Calculated properties

| formula | space group | experiment | method | remark | result |
|---|---|---|---|---|---|
| NaBO<sub>2</sub> | R-3c | a = 11.925, c = 6.439 Å (X-ray diffraction) | r2SCAN+D4 | - | unit cell dimension a 11.831 angstrom; c 6.303 angstrom |
| CeMoO<sub>4</sub>Cl | Pc | - | r2SCAN+D4 | - | total magnetic moment per atom 0.00 Bohr magnetons per atom |
| ZnSO4·7H2O | P212121 | - | r2SCANh | - | calculated smallest direct gap 6.53 eV |
| Cu<sub>2</sub>ZnSiS<sub>4</sub> | Pmn2<sub>1</sub> | band gap 3.04 eV (orthorhombic, wurtzite-derived) | rVV10 | - | calculated bandgap 1.06 eV |
| LaVI5O16 | P21/c | - | HSE06+D3 | - | ΔH<sub>f</sub> -0.96 eV atom⁻¹ |
| FeOCl | Pmmn | - | B3LYP | it relaxed far from the starting structure; in its own antiferromagnetic order | total magnetic moment per atom 0.00 Bohr magnetons per atom |
| BaIn<sub>2</sub>O<sub>4</sub> | P2<sub>1</sub>/c | - | BEEF-vdW | - | ΔH<sub>f</sub> -1.91 eV atom⁻¹ |
| Na<sub>3</sub>AlF<sub>6</sub> | P2<sub>1</sub>/c | formation enthalpy -3297 kJ/mol (cryolite, monoclinic, 298 K) | BEEF-vdW, with its ensemble's spread | - | ΔH<sub>f</sub> -3.26 eV atom⁻¹ |
| MnGeAs<sub>2</sub> | I-42d | - | HSE06+D3 | in its own antiferromagnetic order | total magnetic moment per atom 0.00 Bohr magnetons per atom |
| CsLaP<sub>4</sub>O<sub>12</sub> | P2<sub>1</sub> | volume 16.23 Å³/atom (293 K, diffraction) | B3LYP | - | average volume per atom 17.0 Å³/atom |
| brown phase BaNd<sub>2</sub>CuO<sub>5</sub> | - | - | revPBE | - | ΔH<sub>f</sub> -2.40 eV atom⁻¹ |
| demicheleite-(Br) (BiSBr) | Pnma | volume 26.00 Å³/atom (diffraction) | B3LYP | it relaxed far from the starting structure | average volume per atom 37.3 Å³/atom |
| ZnAl2O4 spinel | Fd-3m | a = 8.087 Å (spinel) | HSEsol | - | unit cell dimension a 8.025 angstrom |
| orthorhombic Ag<sub>2</sub>SO<sub>4</sub> | Fddd | band gap 3.86 eV (orthorhombic, powder, 300 K, UV-vis-NIR diffuse reflectance) | vdW-DF2 | - | calculated bandgap 1.10 eV |
| B2 CsI | - | shear modulus 7.2 GPa, Young's modulus 18 GPa, Poisson's ratio 0.26 (CsCl type), C11 24.5 GPa (single crystal, 293 K, ultrasonic), C12 6.59 GPa (CsCl type, single crystal, 286 K, adiabatic) | BLYP | - | isotropic shear modulus 3.54 GPa; orientation-averaged Young's modulus 9.23 GPa; ν<sub>iso</sub> 0.305; elastic stiffness coefficient c<sub>11</sub> 18.6 GPa; elastic stiffness coefficient c<sub>12</sub> 2.5 GPa; elastic stiffness coefficient c<sub>13</sub> 2.5 GPa |
| Hf<sub>2</sub>InC MAX phase | - | a = 3.309, c = 14.723 Å (powder) | BEEF-vdW | - | unit cell dimension a 3.327 angstrom; c 14.912 angstrom |
| cubic BAs | F-43m | bulk modulus 148 GPa (zinc blende) | B3LYP | - | bulk modulus K 132 GPa |
| TaPt<sub>3</sub> | P2<sub>1</sub>/m | volume 15.35 Å³/atom (diffraction) | rVV10 | - | average volume per atom 16.4 Å³/atom |
| monoclinic CaSi<sub>2</sub>O<sub>5</sub> | - | a = 6.342 Å (single crystal, single-crystal X-ray diffraction at room pressure, on the paper's own axes) | revPBE+D3 | - | unit cell dimension a 6.350 angstrom; b-axis lattice constant 8.423 angstrom; c 6.567 angstrom; β 113.05 ° |
| wurtzite MgTe | - | a = 4.54, c = 7.395 Å | PBE+D3 | - | unit cell dimension a 4.542 angstrom; c 7.385 angstrom |
| Li<sub>2</sub>Pt<sub>3</sub>B | P4<sub>3</sub>32 | a = 6.755 Å (diffraction) | revPBE | - | unit cell dimension a 6.868 angstrom |
| B1 DyAs | - | volume 24.14 Å³/atom (diffraction) | HSE06 hybrid DFT | - | average volume per atom 24.4 Å³/atom |
| VCo<sub>3</sub> | P6<sub>3</sub>/mmc | - | HSEsol | - | total magnetic moment per atom 0.60 Bohr magnetons per atom |
| SrFe<sub>2</sub>As<sub>2</sub> | I4/mmm | - | r2SCAN0 | - | calculated smallest direct gap 1.56 eV |
| KAsSe<sub>2</sub> | Cc | - | vdW-DF2 | - | unit cell dimension a 8.080 angstrom; b-axis lattice constant 10.706 angstrom; c 13.416 angstrom; β 110.04 ° |
| hcp Tm | - | a = 3.538, c = 5.555 Å (hcp) | revTPSS | - | unit cell dimension a 3.513 angstrom; c 5.457 angstrom |
| tetragonal BiOBr | - | smallest direct gap 3.0 eV (293 K, optical absorption) | PBE0 | - | calculated smallest direct gap 4.43 eV |
| WB<sub>4</sub> | P6<sub>3</sub>/mmc | WB4 (hexagonal hP10, P63/mmc): bulk modulus 262.5 GPa (single crystal, 295 K, single-crystal X-ray diffraction under pressure to 54 GPa) | LAK | - | bulk modulus K 300 GPa |
| L12 Zr<sub>3</sub>Al | - | volume 21.18 Å³/atom (diffraction) | rev-vdW-DF2 | - | average volume per atom 20.6 Å³/atom |
| PbCl2-type SnCl<sub>2</sub> | - | volume 26.49 Å³/atom (diffraction) | RPBE | it relaxed far from the starting structure | average volume per atom 41.6 Å³/atom |
| B2 NiAl | Pm-3m | a = 2.88 Å | r2SCAN0 | - | unit cell dimension a 2.846 angstrom |
| PdSn<sub>2</sub> | I4<sub>1</sub>/acd | a = 6.49, c = 24.39 Å (low-temperature, tI48) | PBE+D3 | - | unit cell dimension a 6.511 angstrom; c 24.459 angstrom |